Calculated properties

Calculations on Co₂Pd₂Ni₃ [Cm] (+4.5% shear strain between [010] and [100]) with HSE06 (remark: doubtful: the cells may be in different spin or electronic states, so their differences needn't come from the stated change) yield a net spin moment of 1.03 μB/atom.

Calculations on In₂Ga₂Al₃Sb₇ [R3m] with PET-OMat-S (machine-learned potential) yield a min. optical phonon freq. at Γ (imag. as negative) of 22.62 cm^-1.

Calculations on Zn₄S₂SeTe [Pm] (-1.6% biaxial strain in the (001) plane) with HSE06 yield a calculated E_g^dir of 1.612 eV, a hole effective mass m_h* harmonically averaged over directions of 0.336 m0, a strain-induced change in total energy of 4.306 meV per atom and a mean biaxial stress (tension positive) of -1.904 GPa.

Calculations on In5P4Sb [I-4m2] (-0.75% uniaxial strain along [001]) with r2SCAN yield a strain-induced change in total energy of 0.267 meV per atom and a uniaxial stress σ (positive in tension) of -0.406 GPa.

With LDA, we obtain for L12 SnNi₃ a calculated bandgap of 0.00 eV. As measured, SnNi3 (P63/mmc) has a band gap of 0 eV (metallic, no gap).

With LDA+SOC, we obtain for MgCu2SiS2Se2 [C2] a calculated E_g^dir of 1.136 eV.

With HLE17, we obtain for In₅AlP₄As₂ [P3m1] a calculated bandgap of 0.58 eV.

With r2SCAN, we obtain for Ti₄Mo₃ [Cm] a DOS near E_F (about ±0.2 eV) of 1.084 states/eV per atom.

Calculations on Mn₂AlZn [P4/mmm] with PET-OMat-S (machine-learned potential) yield a min. optical phonon freq. at Γ (imag. as negative) of -47.63 cm^-1.

Calculations on C₂I₄ [P2₁/c] (at 2 GPa) with HSE06+D3 yield a calculated bandgap of 3.34 eV.

With SevenNet-0 (machine-learned potential), we obtain for NbMoRu₂Co₄ [Cmmm] a Hill shear modulus of 44.13 GPa, a polycrystalline Young's modulus (Hill) of 124.4 GPa, a VRH Poisson's ratio of 0.409, a v_L (polycrystal) of 5.325 km s⁻¹, a S-wave velocity of the polycrystalline material of 2.090 km s⁻¹ and an elastic-constant Debye temperature T_D of 300.9 K.

With r2SCAN, we obtain for NpCr₂Ge₂ [I4/mmm] a DOS near E_F (about ±0.2 eV) of 2.124 states/eV per atom, a spin polarization near the Fermi level of 81.91 % and a largest local magnetic moment (spin contribution) of 3.818 Bohr magnetons.

With PBEsol, we obtain for NaZnAsO4 [I-4] (remark: doubtful) a hole effective mass m_h* harmonically averaged over directions of 3.057 m0.

Calculations on Li₂ThN₂ [P3̄m1] with r2SCAN yield a calculated E_g^dir of 2.773 eV.

Calculations on Sc₂S₂Se [R3̄m] with PET-OMAD-S+D3(BJ) (machine-learned potential) yield a ΔE_f of -1.91 eV/atom.

Calculations on MnGeSe4 [C2/m] (on the lattice of MnGeS4) with r2SCAN yield a net spin moment of 0.47 μB/atom.